DFT (PBEsol) predicts that the (110) surface of Co2NiGe (Fm-3m) (5.9 Å film) (remark: doubtful) has a density of states within about 0.2 eV of the Fermi level of 1.229 states/eV per atom. DFT (PBE) gives the (110) alpha-iron surface (8.0 Å film) a mean distance to the nearest neighbour of 2.447 Å, a distance between the film's outermost nuclei of 6.027 Å and a shortest distance between two atoms of 2.447 Å. PBE0 predicts that the (100) surface of NaScZn4N4 (P2/m) (11.5 Å film) has an ionization energy of 4.26 eV. DFT (PBE) gives MgLaAuAl (F-43m) a density of states within about 0.2 eV of the Fermi level of 0.437 states/eV per atom, a mean Fermi velocity of 6.718 10⁵ m/s, a shear modulus (Hill average) of 16.41 GPa, a Young's modulus (Hill average) of 45.24 GPa, an elastic constant C11 of 79.69 GPa and an elastic constant C12 of 52.93 GPa. PBE+D3 predicts that the (11-20) Zn2SeTe surface (P3m1) (8.4 Å film) has an electron affinity of 3.70 eV. SevenNet-0 (machine-learned potential) gives thorium dodecaboride (Fm-3m) a volume of 8.5 Å³ per atom. MACE-MPA-0 (machine-learned potential) gives WVO4 (Cmmm) (remark: doubtful: it relaxed to a cell whose proportions differ from the given one's by over 8%; without LO-TO splitting) a highest zone-center phonon of 787 cm⁻¹. PET-OMat-S (machine-learned potential) predicts that Fe3Co2 (Fmmm) has a volume of 11.4 Å³ per atom. r2SCAN meta-GGA predicts that the (110) NbRuCoAl surface (P4mm) (8.7 Å film) (remark: doubtful: it includes the strain energy of another functional's geometry) has a surface energy of 1.89 J/m². DFT (PBEsol) predicts that the (10-10) SbTe surface (P-3m1) (8.7 Å film) has a mean distance to the nearest neighbour of 2.856 Å, a distance between the film's outermost nuclei of 9.322 Å and a shortest distance between two atoms of 2.687 Å. optB86b-vdW predicts that W2Se3Te (P2_1/m) has a calculated smallest direct gap of 0.981 eV. DFT (PBEsol) gives SrSiN2 (P2_1/c) a volume of 13.6 Å³ per atom. Experimentally, it has a volume of 13.71 Å³/atom (150 K, diffraction). DFT (PBEsol) gives the (001) α-PbO2-type tin dioxide surface (Pbcn) (7.9 Å film) a surface energy of 1.57 J/m². HSE06@PBE predicts that a 2D sheet of antimony tribromide (C2/m) (2 layers) has an ionization energy of 7.07 eV. PBEsol+D3(BJ) predicts that a neutral H interstitial defect in B1 magnesium oxide (54-atom cell) has a net spin moment of the cell of 1 μB and a largest spin moment on one atom of 0.302 μB. revPBE predicts that BaBiO2Cl (Cmcm) has a volume of 24.5 Å³ per atom. r2SCAN meta-GGA predicts that the (010) TaNbAsP surface (Pc) (14.3 Å film) has an ionization energy of 4.18 eV. PET-OMat-S (machine-learned potential) predicts that the (11-20) surface of NaBiSe2 (R3m) (4.9 Å film) has a surface energy of 0.16 J/m². DFT (PBE) gives K5AuSb2 (R-3m) (remark: without LO-TO splitting) a highest zone-center phonon of 160 cm⁻¹. DFT (PBEsol) gives a neutral vacancy on the Mg sublattice in B2 MgSc (32-atom cell) a density of states within about 0.4 eV of the Fermi level of 1.181 states/eV per atom. PBE+D4 gives the (11-20) surface of InGaN2 (P3m1) (10.1 Å film) an ionization energy of 5.34 eV. DFT (PBE) gives a (11-20) film of HfSn (about 8 Å thick, with Rh for the outermost Hf) a density of states within about 0.2 eV of the Fermi level of 0.587 states/eV per atom. r2SCAN meta-GGA gives the (010) Ti5VC6 surface (C2/m) (4.5 Å film) a density of states within about 0.2 eV of the Fermi level of 0.480 states/eV per atom. optB88-vdW gives Cs2TiBrI4Cl (Cm) (remark: doubtful) an electron effective mass of 1.65 electron masses.